Calculated properties

crystal	symmetry	case	method	remark	result	experiment
NbPt	P2/m	-	BLYP	doubtful: it includes the strain energy of another functional's geometry	ΔEf -0.61 eV/atom	-
Cd4ZnHgSe5Te	Cm	+1.5% [001] uniaxial strain	HSE06	-	a-axis lattice constant 16.02 angstrom; lattice parameter b 4.319 angstrom; unit-cell parameter c 10.52 angstrom; D_calc 5.874 g/cm³; average nearest-neighbour interatomic distance 2.622 angstrom; minimum distance from Hg to its nearest neighbors 2.665 angstrom	-
Sc2Si4O11	P-1	+1.6% [100] uniaxial strain	r2SCAN+D3(BJ)	-	longest Sc bond length in the first coordination shell 2.088 angstrom; average transverse strain -0.514 %	-
Ru2BiO6	P-31m	(0001) plane strained biaxially by +3%	r²SCAN	-	elastic strain energy 16.14 meV atom⁻¹; mean in-plane normal stress in the tension-positive convention 7.316 GPa	-
PbMgSe2	P4/mmm	P-1 ordering, 67% unlike pairs	GAM	doubtful: it includes the strain energy of another functional's geometry	ΔE vs. C2/m order 74.09 meV atom⁻¹	-
In4BiAs2Sb	C2	-	r²SCAN	-	average volume per atom 32.6 Å³ per atom	-
Mn2NiMoO6	R3	under 4 GPa	HSE06	doubtful	net magnetization 0.80 μB per atom	-
BaMgF4	Cmcm	+2% uniaxial strain along [010]	MACE-MPA-0 (machine-learned potential)	-	average volume per atom 15.6 Å³ per atom	unstrained BaMgF4 (Cmc21): volume = 14.53 Å³/atom (250 K, diffraction)
ClI	P21/c	-	r2SCAN+D3(BJ)	-	average volume per atom 34.5 Å³ per atom	-
TiReS4	P-3m1	-	LDA	-	mean density of states in a window of roughly ±0.4 eV centred on EF 0.621 states/eV per atom; largest atomic spin magnetic moment 0.000 Bohr magnetons	-
Sc2CuC2	C2/m	-	TASK	-	mean density of states in a window of roughly ±0.2 eV centred on EF 0.265 states/eV per atom	-
C2H2N2S2	Pbca	under 4.5 GPa	evGW0@r2SCAN	doubtful: the cells may differ in a second way, such as a distortion that only some of them made, so their differences needn't come from the stated change	calculated bandgap energy 4.73 eV	-